We ran r²SCAN on Te_As in ordered GaP₀.₇₅As₀.₂₅ [P222₁] (1-in-4 replacement) and found that its lattice constant a is 5.571 Å, its lattice constant b is 10.99 Å, its lattice constant c is 5.566 Å, its mean distance from the doped site to its 4 nearest neighbours is 2.655 Å and its change in volume per atom is 2.179 %. We ran r²SCAN on Cd_Zn (site 2 of 2) in BeZn₃O₄ [Pmn2₁] (1-in-12 replacement) and found that its substitution energy is 1.26 eV. We ran r²SCAN on the (001) surface of BaCa2Sn [Cmcm] (9.0 Å film) and found that its density of states within about 0.2 eV of the Fermi level is 1.139 states/eV per atom. When Ta₂Nb₃VC₃ [P3m1] is calculated with HSE06, the density of states within about 0.4 eV of the Fermi level is 0.267 states/eV per atom. When Al substituting for As in Mn3As [P21/m] (1 in 8) is calculated with r2SCAN+rVV10, the largest spin moment on one atom is 4.054 μB. We ran HSE06 on the (001) surface of NbRuP [Pnma] (14.3 Å film) and found that its calculated band gap is 0.00 eV. We ran r2SCAN+SOC on V_Au× (next to 8 Au, 1 Hf and 3 In) in HfAu₆In [C2/m] (relative to the pure elements, supercell of 32 atoms) (remark: doubtful: it includes the strain energy of another functional's geometry) and found that its formation energy is 0.31 eV. We ran HSE06 on a (110) slab of FeNi₅ [P4/mmm] (5.2 Å thick) (remark: doubtful: it includes the strain energy of another functional's geometry) and found that its surface energy is 1.55 J/m². When Hg substituting for Al (site 4 of 6) in Al6P3AsSb2 [P3m1] (1 in 18) is calculated with PBE0 (remark: doubtful), the net spin moment of the cell is 0.000 μB and the largest spin moment on one atom is 0.000 μB. When a (100) slab of Ga₆PAs₅ [C2] (6.0 Å thick) is calculated with r2SCAN+SOC (remark: doubtful: it includes the strain energy of another functional's geometry), the surface energy is 0.77 J/m². We ran MACE-MPA-0+D3(BJ) (machine-learned potential) on Mg₂Zn₃S₄O [C2] and found that its bulk modulus is 73 GPa. We ran vdW-DF2 on a (112̄0) slab of Ge₄C [R3̄m] (5.6 Å thick) (remark: doubtful: it includes the strain energy of another functional's geometry) and found that its surface energy is 0.27 J/m². When the (110) surface of PtAg5 [P4/mmm] (6.0 Å film) is calculated with rev-vdW-DF2 (remark: doubtful: it includes the strain energy of another functional's geometry), the surface energy is 1.29 J/m². When Pd₈SbSe₂ [C2/m] is calculated with mTASK, the density of states within about 0.4 eV of the Fermi level is 0.464 states/eV per atom. We ran HSEsol on Na₂CuAs [Cmcm] and found that its volume is 20.6 Å³ per atom. We ran TM on W_Se× (site 5 of 8) in ordered TaW₀.₅Mo₀.₅Se₄ [P1] (relative to the pure elements, supercell of 24 atoms) (remark: doubtful: it includes the strain energy of another functional's geometry) and found that its formation energy is 4.75 eV. We ran HSE06 on the (110) surface of Sc2PdAg [P4/mmm] (7.0 Å film) and found that its calculated band gap is 0.00 eV. When a (110) slab of MnFe₂CoNi₂ [P4/mmm] (5.2 Å thick) is calculated with LDA, the magnetic moment is 2.03 μB per atom. When Zr_Y (15-fold site) in Y₃Pd₂Si₃ [P2₁/m] (1-in-12 replacement) is calculated with r²SCAN, the density of states within about 0.4 eV of the Fermi level is 0.423 states/eV per atom. When a (100) slab of CeRh₂Ge₂ [I4/mmm] (6.2 Å thick) is calculated with SevenNet-0 (machine-learned potential), the surface energy is 1.20 J/m². We ran HSE06+D3 on a sheet of MgWO4 [C2/c] (2 layers) and found that its calculated band gap is 5.64 eV. When bulk MgWO4 (P2/c) is measured, the band gap is 4.95 eV (77 K, excitation threshold of thermally stimulated luminescence). We ran PBEsol on ZnAl2SeTe3 [P1] and found that its mean electronic relative permittivity is 8.232 and its long-wavelength refractive index (mean over directions) is 2.869. When the (110) surface of Ir4Co [I4/m] (12.6 Å film) is calculated with LDA, the magnetic moment is 0.21 μB per atom. When a (101̄0) slab of Ti₆Bi₂P [P6̄2m] (6.3 Å thick) is calculated with PBEsol+DMFT, the largest lasting moment of a d shell in the paramagnet is 0.480 μB, the largest instantaneous moment of a d shell is 1.726 μB and the mass enhancement of the quasiparticles is 1.405. We ran PBEsol on SrTeO₄ [C2/c] and found that its static dielectric constant is 11.4. When Cd_Cu in La₂Cu₂O₅ [Pbam] (1-in-8 replacement) is calculated with PBEsol (remark: doubtful: the cells may be in different spin or electronic states, so their differences needn't come from the stated change), the substitution energy is 0.30 eV. When Zr₂Si [I4/mmm] is calculated with PBEsol, the density of states within about 0.2 eV of the Fermi level is 0.553 states/eV per atom. When a (0001) slab of Ca₂Mg₄Zn [R3̄m] (7.4 Å thick) is calculated with LDA, the calculated band gap is 0.00 eV. We ran r²SCAN on a (101̄1) slab of Ir₄Ni [R3̄m] (7.0 Å thick) and found that its density of states within about 0.2 eV of the Fermi level is 1.355 states/eV per atom. We ran PBEsol on a (100) slab of Zr₂Co₂Sn [P4/mbm] (7.1 Å thick) and found that its work function is 3.62 eV. We ran HSE06 on Bi substituting for Mn (8-fold site) in La3Mn2Sb3O14 [R-3m] (1 in 4) (remark: doubtful: it includes the strain energy of another functional's geometry) and found that its substitution energy is 3.91 eV. We ran HISS on Zr_Sc in ScTe [P6₃/mmc] (1-in-16 replacement) and found that its density of states within about 0.4 eV of the Fermi level is 0.473 states/eV per atom.